First-principles data

formula & symmetry & case & method & remark & result & experiment \\
\hline
MnGaGe & P4/nmm, no. 129 & Re incorporated on the Ga sublattice (Re$_{\mathrm{Ga}}$), 1-in-8 replacement & DFT (r2SCAN) & - & density of states within about 0.4 eV of the Fermi level 0.412 states/eV per atom; spin polarisation near the Fermi level -13.03 %; net spin moment of the cell 24.83 μB; largest spin moment on one atom 3.390 μB & - \\
TiTaW & P3m1, no. 156 & - & DFT (r2SCAN) & - & density of states within about 0.4 eV of the Fermi level 1.053 states/eV per atom & - \\
MoOCl$_{3}$ & C2, no. 5 & neutral missing Cl atom (V$_{\mathrm{Cl}}$) (site 1 of 3), 30-atom host supercell, chemical potentials taken from the elemental phases & BEEF-vdW & doubtful: it includes the strain energy of another functional's geometry & formation energy 2.5 eV & - \\
Ni$_{5}$Zn$_{2}$As & I4/mmm, no. 139 & (100) slab, film thickness 3.6 Å & hybrid DFT (HSE06) & - & work function 4.6 eV & - \\
ZrNH & F-43m & (110) surface, 7.0 Å film & DFT (PBEsol) & - & ionization potential 4.4 eV & - \\
BaSr$_{8}$Ca$_{4}$ & I4/m, no. 87 & (100) slab, film thickness 22.1 Å & DFT (r2SCAN) & - & density of states within about 0.2 eV of the Fermi level 1.280 states/eV per atom & - \\
Ta$_{4}$CoIr$_{3}$Ge$_{4}$ & R3m, no. 160 & - & DFT (PBEsol) & - & volume 18 Å³ per atom & - \\
WMo10 & C2/m & (100) surface, 14.3 Å film & DFT (PBEsol) & - & density of states within about 0.2 eV of the Fermi level 0.751 states/eV per atom & - \\
stannite Cu$_{2}$CdSnSe$_{4}$ & I-42m, no. 121 & Ti incorporated on the Cu sublattice (Ti$_{\mathrm{Cu}}$), 1-in-10 replacement & DFT (r2SCAN) & - & lattice constant a 5.879 Å; lattice constant c 11.59 Å; mean distance from the doped site to its 4 nearest neighbours 2.537 Å; change in volume per atom 1.867 % & - \\
Hf2SnS6 & - & neutral S vacancy in a sheet, 36-atom cell & hybrid DFT (HSE06) & - & calculated widest gap near the Fermi level 1.510 eV; calculated gap between filled and empty levels 1.510 eV & - \\
ScSb & P6$_{3}$/mmc, no. 194 & - & mBEEF & doubtful: it includes the strain energy of another functional's geometry & formation energy -1.0 eV per atom & ScSb (Fm-3m): formation enthalpy -224 kJ/mol (298 K, direct synthesis calorimetry) \\
Zr$_{4}$CoPd & P4/mcc, no. 124 & (101) slab, film thickness 6.2 Å & DFT (PBEsol) & - & surface energy 1.9 J/m² & - \\
Ca$_{4}$MgIn$_{3}$ & R-3m, no. 166 & Hg incorporated on the In sublattice (Hg$_{\mathrm{In}}$) (14-fold site), 1-in-12 replacement & hybrid DFT (HSE06) & - & density of states within about 0.4 eV of the Fermi level 0.393 states/eV per atom & - \\
MnNiS$_{4}$ & C2/m, no. 12 & 2D sheet, 2 layers thick & DFT (r2SCAN) & - & net magnetic moment 0.5 μB per atom & - \\
stannite-type Cu$_{2}$HgGeS$_{4}$ & - & Co incorporated on the Hg sublattice (Co$_{\mathrm{Hg}}$), 1-in-4 replacement & DFT (r2SCAN) & - & lattice constant a 5.435 Å; lattice constant c 10.54 Å; mean distance from the doped site to its 4 nearest neighbours 2.344 Å; change in volume per atom -2.241 % & - \\
InBPSb & P3m1, no. 156 & - & PBEsol+D3 & - & volume 21 Å³ per atom & - \\
AgTeO$_{3}$ & P2$_{1}$/m, no. 11 & Bi incorporated on the Te sublattice (Bi$_{\mathrm{Te}}$) (6-fold site), 1-in-8 replacement & DFT (r2SCAN) & doubtful & substitution energy 1.4 eV & - \\
ordered In$_{0.125}$Ga$_{0.75}$Al$_{0.125}$N & F-43m, no. 216 & neutral Al-on-Ga antisite defect (Al$_{\mathrm{Ga}}$), 32-atom host supercell, chemical potentials taken from the elemental phases & BEEF-vdW & - & formation energy -1.9 eV & - \\
LaAuAs & P3m1, no. 156 & neutral missing La atom (V$_{\mathrm{La}}$), calculated in a cell of 27 atoms & vdW-DF-C09 & - & density of states within about 0.4 eV of the Fermi level 0.479 states/eV per atom & - \\
Ba$_{3}$Cu$_{3}$Si$_{2}$ & R-3m, no. 166 & neutral missing Ba atom (V$_{\mathrm{Ba}}$) (14-fold site), calculated in a cell of 32 atoms & DFT (r2SCAN) & - & density of states within about 0.4 eV of the Fermi level 0.335 states/eV per atom & - \\
WFe$_{3}$ & Pm-3m, no. 221 & (111) slab, film thickness 6.2 Å & DFT (LDA) & - & density of states within about 0.2 eV of the Fermi level 1.338 states/eV per atom; spin polarisation near the Fermi level -0.42 %; largest spin moment on one atom 0.865 μB & - \\
NbVF$_{6}$ & Fm-3m, no. 225 & neutral F self-interstitial (F$_{\mathrm{i}}$), 32-atom host supercell, chemical potentials taken from the elemental phases & DFT (PBEsol) & not the ground state & formation energy -2.0 eV & - \\
SrMg$_{8}$Ir$_{4}$ & I4/mmm, no. 139 & neutral missing Ir atom (V$_{\mathrm{Ir}}$), calculated in a cell of 52 atoms & HISS & doubtful: the cell's symmetry or starting geometry may have kept it from a lower structure & density of states within about 0.4 eV of the Fermi level 0.407 states/eV per atom & - \\
Ga3AlSe4 & P3m1 & As substituting for Se (site 5 of 8), 1 in 24 & rVV10 & - & substitution energy 1.3 eV & - \\
ScZrIrAg & F-43m, no. 216 & (110) slab, film thickness 9.3 Å & vdW-DF-cx & - & work function 4.0 eV & - \\
LiTaCoGa & F-43m & - & DFT (r2SCAN) & - & lattice constant a 5.871 Å & - \\
Ta3MoRh2Co2 & Fmm2 & - & GAM & - & volume 15 Å³ per atom & - \\
In$_{3}$PAs$_{2}$ & P-3m1, no. 164 & (10-10) slab, film thickness 10.2 Å & DFT (PBEsol) & - & work function 4.6 eV & - \\
Ba$_{3}$Ga$_{2}$ & C2/c, no. 15 & - & DFT (r2SCAN) & - & formation energy -0.4 eV per atom & - \\
KNa$_{2}$VO$_{4}$ & I-42m, no. 121 & (100) slab, film thickness 14.3 Å & DFT (PBEsol) & - & ionization potential 6.1 eV & - \\
Sb$_{2}$Se & P-3m1, no. 164 & Ge incorporated on the Sb sublattice (Ge$_{\mathrm{Sb}}$) (site 3 of 3), 1-in-24 replacement & OFR2 & doubtful: it includes the strain energy of another functional's geometry & substitution energy 0.4 eV & - \\
HfTiGe & I4/mmm, no. 139 & (001) slab, film thickness 7.4 Å & optPBE-vdW & - & work function 3.6 eV & - \\